zinc-blende aluminum antimonide by DFT (r2SCAN) -> shear modulus (Hill average) 32.33 GPa, Young's modulus (Hill average) 81.28 GPa, elastic constant C11 85.91 GPa, elastic constant C12 40.63 GPa, elastic constant C44 41.05 GPa; vs observed: shear modulus 33 GPa (polycrystal, 298 K), Young's modulus 83 GPa (polycrystal, 298 K), C11 87.69 GPa (single crystal, 298 K), C12 43.41 GPa (zinc blende, 300 K), C44 41 GPa
HfLi2MoO6 (space group R3) by PET-OMat-S (machine-learned potential) -> shear modulus (Hill average) 72.68 GPa, Young's modulus (Hill average) 179.6 GPa, elastic constant C11 198.6 GPa, elastic constant C12 45.57 GPa, elastic constant C13 77.73 GPa, elastic constant C33 229.7 GPa
ilmenite sodium antimonate (space group R-3) by CHGNet 0.3.0 (machine-learned potential) -> shear modulus (Hill average) 24.90 GPa, Young's modulus (Hill average) 65.82 GPa, elastic constant C11 131.6 GPa, elastic constant C12 66.50 GPa, elastic constant C13 29.22 GPa, elastic constant C33 76.75 GPa
Hf2KLaO6 (space group Fm-3m) by MACE-MPA-0 (machine-learned potential) -> shear modulus (Hill average) 92.25 GPa, Young's modulus (Hill average) 233.5 GPa, elastic constant C11 332.1 GPa, elastic constant C12 83.05 GPa, elastic constant C44 75.35 GPa, Poisson's ratio (Hill average) 0.266
zinc-blende ZnTe by DFT-PBE -> shear modulus (Hill average) 22.84 GPa, Young's modulus (Hill average) 58.41 GPa, elastic constant C11 64.05 GPa, elastic constant C12 34.04 GPa, elastic constant C44 30.26 GPa; vs observed: shear modulus 23.5 GPa, Young's modulus 61.1 GPa, C11 71.5 GPa (cubic, single crystal, 298 K), C12 40.7 GPa (300 K), C44 31.1 GPa (cubic, single crystal, 298 K)
cubic potassium calcium fluoride by DFT-PBEsol -> shear modulus (Hill average) 26.74 GPa, Young's modulus (Hill average) 68.69 GPa, elastic constant C11 121.0 GPa, elastic constant C12 19.18 GPa, elastic constant C44 16.84 GPa
Al2GaGdO6 (space group R3) by MACE-MPA-0+D3(BJ) (machine-learned potential) -> shear modulus (Hill average) 84.24 GPa, Young's modulus (Hill average) 219.4 GPa, elastic constant C11 341.3 GPa, elastic constant C12 163.1 GPa, elastic constant C13 100.9 GPa, elastic constant C33 274.5 GPa
C5GePb6 (space group Cm) by PET-OMat-S (machine-learned potential) -> shear modulus (Hill average) 42.36 GPa, Young's modulus (Hill average) 105.5 GPa
B20 cobalt monosilicide (space group P2_13) by DFT-PBEsol -> shear modulus (Hill average) 126.6 GPa, Young's modulus (Hill average) 323.4 GPa, elastic constant C11 405.6 GPa, elastic constant C12 160.4 GPa, elastic constant C44 129.3 GPa, Poisson's ratio (Hill average) 0.277; vs observed: C11 354.3 GPa (single crystal, 6.5 K, sound velocities), C12 133.2 GPa (single crystal, 6.5 K, sound velocities), C44 115.9 GPa (single crystal, 300 K)
BaTaAu4Al4 (space group P4mm) by PET-OMat-S (machine-learned potential) -> shear modulus (Hill average) 9.38 GPa, Young's modulus (Hill average) 27.08 GPa, elastic constant C11 103.6 GPa, elastic constant C12 65.90 GPa, elastic constant C13 72.33 GPa, elastic constant C33 100.5 GPa
AlAsGa2N4 (space group Pm) by PET-MAD-S 1.6 (machine-learned potential) -> shear modulus (Hill average) 77.94 GPa, Young's modulus (Hill average) 199.3 GPa
FePdPt2 (space group Pmmm) by PET-OMat-S (machine-learned potential) -> shear modulus (Hill average) 92.12 GPa, Young's modulus (Hill average) 195.3 GPa, Poisson's ratio (Hill average) 0.060, longitudinal speed of sound in a polycrystal 3.494 km/s, transverse speed of sound in a polycrystal 2.390 km/s, elastic Debye temperature 320.0 K